Calculated properties

| formula | symmetry | experimental value | method | average volume per atom [Å^3/atom] |
|---|---|---|---|---|
| orthorhombic BaCu7Zn5 | Imm2 | - | r2SCAN | 15.2 |
| triclinic FeP2TeO8 | P-1 | - | r2SCAN+U | 14.1 |
| Fr3TlF6 | P21/c | - | r2SCAN | 24.8 |
| cubic Ba2CuTaO6 | Fm-3m | - | r2SCAN | 13.1 |
| monoclinic Ca2PaNpO8 | P2/m | - | r2SCAN | 12.8 |
| triclinic Ag2PoAt | P-1 | - | r2SCAN+rVV10 | 31.0 |
| monoclinic Mn16SiC4 | C2/m | volume 10.61 Å³/atom (293 K, diffraction) | r2SCAN | 11.3 |
| Hf2MoIr | Fm-3m | - | r2SCAN | 17.5 |
| La3BiNSe | P21/m | - | r2SCAN+rVV10 | 31.0 |
| orthorhombic NaAgPuSe3 | Cmcm | - | r2SCAN+rVV10 | 25.0 |
| orthorhombic In2AlF5 | Cmcm | - | r2SCAN+rVV10 | 18.1 |
| monoclinic Sr2Zn2Ga | C2/m | - | r2SCAN | 26.6 |
| cubic ScCuAuZn | F-43m | - | r2SCAN | 16.0 |
| orthorhombic CuAuGa2 | Imm2 | - | r2SCAN | 16.0 |
| monoclinic Cu4InGa | C2/m | - | r2SCAN | 14.3 |
| monoclinic RbYHg2F8 | C2/m | - | r2SCAN | 16.1 |
| monoclinic RbInP2O7 | P21/c | volume 14.66 Å³/atom (293 K, diffraction) | r2SCAN | 14.8 |
| NaRa2PuO6 | Fm-3m | - | r2SCAN | 16.2 |
| tetragonal Ba2CaAu3Bi4 | P-4m2 | - | r2SCAN+rVV10 | 30.1 |
| triclinic C16H32N6NiO14 | P-1 | - | r2SCAN+rVV10 | 8.5 |
| hexagonal Mg10Zn3In3 | P-62m | - | r2SCAN | 21.3 |
| monoclinic C8H4BrN2OTl | P21/c | - | r2SCAN+rVV10 | 12.8 |
| orthorhombic NiAuSn | Pnma | - | r2SCAN | 17.6 |
| rhombohedral GdSb5O12 | R-3m | - | r2SCAN | 13.7 |
| hexagonal Nb3PTe3 | P63/m | - | r2SCAN | 23.8 |
| rhombohedral Cs2Pd3ScF12 | R-3m | - | r2SCAN | 17.6 |
| monoclinic TlUCl4 | C2/c | - | r2SCAN+U | 30.9 |
| rhombohedral Ba2MgB2S6 | R-3m | - | r2SCAN | 22.6 |
| monoclinic TbHo2TmN4 | P2/m | - | r2SCAN | 14.3 |
| VCr2Ge | P42/mmc | - | r2SCAN | 12.7 |
| monoclinic ZnAl2Te2Se2 | C2 | - | r2SCAN+rVV10 | 27.2 |
| Fe2Ni5Cu | I4/mmm | - | r2SCAN | 11.0 |